C2H18CdN2O12S2 (P-1): theory against experiment

### Volume
| source | value | notes |
|---|---|---|
| experiment | 9.09 Å³/atom | 293 K, diffraction |
| PET-OMAD-S+D3(BJ) (machine-learned potential) | 8.695 Å³/atom | calculated |
| HSE06+D3 | 8.831 Å³/atom | calculated |
| r2SCAN+D3(BJ) | 8.81 Å³/atom | calculated |
| PET-OMat-S+D3(BJ) (machine-learned potential) | 9.026 Å³/atom | calculated |
| rVV10 | 9.058 Å³/atom | calculated |
| r2SCAN+rVV10 | 8.77 Å³/atom | calculated |